Simulation summary

With r²SCAN+D3(BJ), we obtain for AsP3 in R3m, #160 ((0001) in-plane biaxial strain of -2.25%) a volume of 22.5 Å³ per atom.

With DFT (PBEsol), we obtain for Pd2Cu2Ag3 in Cm, #8 ((010) in-plane biaxial strain of +2%) a volume of 14.6 Å³ per atom.

With r²SCAN+D3(BJ), we obtain for Pt2Te3 in R-3m, #166 a volume of 23.8 Å³ per atom. As measured, Pt2Te3 (R-3m) has a volume of 23.54 Å³/atom (diffraction).

With PET-OMat-S (machine-learned potential), we obtain for Pd2AsTe3 in P-3m1, #164 a volume of 24.1 Å³ per atom.

Calculations on W2ZnC in R-3m, #166 with vdW-DF yield a volume of 13.6 Å³ per atom.

With TM, we obtain for Ti3NbCN3 in Amm2, #38 a volume of 10.0 Å³ per atom.

With PET-OMat-S+D3(BJ) (machine-learned potential), we obtain for Li2TeCl6 in P-31c, #163 a volume of 23.0 Å³ per atom.

Calculations on YUO4 in P4/mmm with MACE-MPA-0 (machine-learned potential) yield a volume of 12.9 Å³ per atom.

With DFT (PBEsol), we obtain for La2Fe2Al2C in C2/m a volume of 18.1 Å³ per atom.

With DFT (PBEsol), we obtain for CuFeS2 in I-4, #82 a volume of 16.9 Å³ per atom. Experiment gives CuFeS2 (I-42d) a volume of 18.22 Å³/atom (diffraction).

Calculations on CaK2Se2 in P-3m1, #164 ((10-10) in-plane biaxial strain of +0.8%) with PET-OMat-S (machine-learned potential) yield a volume of 32.8 Å³ per atom.

Calculations on C6H4BCl3N2Se in C2/m, #12 with HSE06+D3(BJ) yield a volume of 14.2 Å³ per atom. Experiment gives it a volume of 14.43 Å³/atom (296 K, diffraction).

With r2SCAN meta-GGA, we obtain for Au6In2SnSb in P-6m2 a volume of 22.0 Å³ per atom.

With r2SCAN meta-GGA, we obtain for ZnAl2B6 in P6/mmm, #191 (P6/mmm chemical order, 42% hetero-pairs) a volume of 8.6 Å³ per atom.

With PET-OMat-S (machine-learned potential), we obtain for Fe4Co4SiGe3 in Pm, #6 a volume of 11.7 Å³ per atom.

With CHGNet 0.3.0 (machine-learned potential), we obtain for Ti6Y2N in P-3m1 (at 4.5 GPa) a volume of 17.3 Å³ per atom.